Computed values

ZnFe2Se4 [Fd-3m] by PET-OMat-S (machine-learned potential) (remark: not the ground state) → ΔE_f -0.29 eV atom⁻¹
Rb2BaMgP2O8 [P-3m1] by DFT (PBEsol) → isotropic shear modulus μ (Hill approximation) 39.53 GPa, VRH-averaged elastic modulus E 101.4 GPa, second-order elastic constant C11 157.2 GPa, second-order elastic constant C12 72.23 GPa, second-order elastic constant C13 23.77 GPa
arsenic(III) selenide [C2/m] by PBEsol+D3(BJ) → theoretical E_g^dir 0.584 eV; vs experiment: As2Se3 (phase not stated): smallest direct gap = 2.0 eV (single crystal, 300 K, optical absorption)
Pb8S3Se3Te2 [Pm] by rev-vdW-DF2 → cell volume per atom 29.9 Å³ per atom
Cu2AgCo5 [Pm], +0.8% biaxial strain in the (100) plane by EAM (force field) → cell volume per atom 12.3 Å³ per atom
Cu2Zn [I4/mmm], +1% biaxial strain in the (001) plane by revPBE → theoretical VBM–CBM gap 0.00 eV
vesignieite (BaH2Cu3V2O10) [C2/m] by DFT (PBEsol) → a-axis lattice constant 10.18 Å, b 5.979 Å, length of lattice vector c 7.788 Å, density 4.740 g/cc, mean distance to the closest neighbouring atom 1.626 Å, β (conventional cell) 119.0 °; vs experiment: a = 10.273, b = 5.907, c = 7.721 Å (powder X-ray diffraction, on the paper's own axes); BaH2Cu3V2O10 (vesignieite, C2/c): density = 4.69 g/cm³ (X-ray density)
Pt4SiHf3 [Pm] by TPSS (remark: doubtful: it includes the strain energy of another functional's geometry) → ΔE_f -0.91 eV atom⁻¹